[r2SCAN meta-GGA] CaCu5-type ThNi5: E_f = -0.4 eV atom⁻¹; vs experiment: formation enthalpy = -208.8 kJ/mol, or -0.3607 eV/atom (high-temperature direct synthesis calorimetry)
[r2SCAN meta-GGA] monoclinic Na2CeO3 (sodium cerate) [C2/c]: E_f = -2.7 eV atom⁻¹
[r2SCAN meta-GGA] rhombohedral Th2IrAu [R-3m]: E_f = -0.9 eV atom⁻¹
[r2SCANh] Si2BP [I-42d]: E_f = -0.2 eV atom⁻¹